DFT results

r2SCAN+U predicts that Co3Ga4(PO4)6 (P-1) has a volume of 10.8 Å3/atom.
DFT (r2SCAN) gives ThNi (Pnma) a volume of 21.4 Å3/atom. In experiments on it, the volume is 21.61 Å³/atom (diffraction).
DFT (r2SCAN) predicts that CeRu2B2 (Fddd) has a volume of 14.7 Å3/atom. Measurements on CeRu2B2 (F222) find a volume of 14.73 Å³/atom (diffraction).
DFT (r2SCAN) predicts that Fe3Ga4 (C2/m) has a volume of 13.7 Å3/atom. As measured, it has a volume of 13.88 Å³/atom (diffraction).
DFT (r2SCAN) gives RuNbO$_{4}$ (Cmmm) a volume of 11.3 Å3/atom.
DFT (PBEsol) predicts that Mo$_{4}$N$_{3}$ (Imm2) has a volume of 10.7 Å3/atom.
r2SCAN+rVV10 gives Gd$_{2}$Rh$_{2}$Pb (Immm) a volume of 21.8 Å3/atom.
DFT (r2SCAN) gives PrNiZn (P-62m) a volume of 19.2 Å3/atom.